Sr3V2O8 [R-3m] / N12-SX / calculated widest gap near the Fermi level: 5.438 eV / calculated gap between filled and empty levels: 5.438 eV [expt.: band gap 3.75 eV (powder, UV-vis diffuse reflectance)]
InY4Zn3 [R-3m], substitutional Pb on the In site (Pb_In), 1 in 4 / BEEF-vdW (remark: doubtful: it includes the strain energy of another functional's geometry) / substitution energy: 0.05 eV
AsI5Pb4 [P-1], neutral vacancy on the Pb sublattice (V_Pb) (next to 1 As and 5 I), 30-atom cell, from the pure elements / r²SCAN+rVV10 (remark: doubtful) / defect formation energy: 2.23 eV
Al2Cu4ScTi [P4/mmm], neutral antisite Cu on the Al sublattice (Cu_Al) (8-fold site), 32-atom cell, from the pure elements / r²SCAN+rVV10 / defect formation energy: 1.02 eV
BBrMg2N2(001) surface [C2/c], 12.2 Å film / TASK / calculated smallest direct gap: 5.128 eV
NbAgIn2 [P4/mmm] / PBEsol / density of states within about 0.4 eV of the Fermi level: 0.399 states/eV per atom
SSb2Te2 [R-3m], freestanding sheet, 2 layers / rVV10 / electron affinity: 4.59 eV
Cu2NiTe4Zn [I-42m], substitutional Ag on the Cu site (Ag_Cu), 1 in 8 / BEEF-vdW / density of states within about 0.4 eV of the Fermi level: 0.710 states/eV per atom
As6Ca3HfSc2(010) surface [C2/m], 17.7 Å film / PBEsol / surface energy: 0.88 J/m²
Hf2N4TiZr [P4/mmm], substitutional C on the N site (C_N) (next to 4 Hf and 2 Zr), 1 in 16 / r²SCAN+rVV10 / density of states within about 0.4 eV of the Fermi level: 0.370 states/eV per atom
F6HgNaRb2 [I4/m] / HSE06 / density of states within about 0.2 eV of the Fermi level: 0.508 states/eV per atom
Au3Pt [C2/m], neutral vacancy on the Au sublattice (V_Au) (site 2 of 3), 32-atom cell, Pt-rich / r²SCAN+SOC (remark: doubtful: it includes the strain energy of another functional's geometry) / defect formation energy: 0.95 eV
Cd4SSe3 [Amm2], neutral vacancy on the Cd sublattice (V_Cd) (next to 4 Se), 32-atom cell, from the pure elements / PBEsol (remark: doubtful) / defect formation energy: 3.28 eV
Cu2GeS3 [Imm2], substitutional Te on the S site (Te_S) (next to 2 Cu and 2 Ge), 1 in 15 / MACE-MPA-0 (machine-learned potential) / substitution energy: 0.64 eV
Al9Nb2Ti [Fmmm], neutral O at an interstitial site (O_i), 36-atom cell, from the pure elements / r²SCAN+D3(BJ) / defect formation energy: -1.96 eV
AlNV2 [P63/mmc], neutral vacancy on the Al sublattice (v_Al), 32-atom cell, from the pure elements / MS-B86bl (remark: doubtful: it includes the strain energy of another functional's geometry) / defect formation energy: 2.61 eV